Simulation summary

KNa2YCl6 (No. 146), oxygen on the chlorine site (site 1 of 2), 1 in 18; DFT-HSE06; computed maximum gap around the Fermi energy 3.352 eV; computed HOMO-LUMO gap 3.352 eV; total magnetization of the cell 1 μ_B; largest local spin magnetic moment μ_spin 0.889 μ_B
NaBa4CuC2O10 (No. 121), neutral barium self-interstitial, 36-atom cell; r²SCAN+rVV10 (remark: doubtful); computed maximum gap around the Fermi energy 1.941 eV
MgZn2O3 (No. 164), neutral zinc antisite on the magnesium site, 48-atom cell; DFT-HSE06; computed maximum gap around the Fermi energy 3.372 eV; computed HOMO-LUMO gap 3.372 eV; vs lab value: MgZn2O3 (alloy, P63mc): band gap = 3.99 eV (film, optical transmission)
PtTeSe4, neutral selenium vacancy (next to 2 Pt and 1 Te) in a sheet, 36-atom cell; DFT-HSE06 (remark: doubtful); computed maximum gap around the Fermi energy 0.525 eV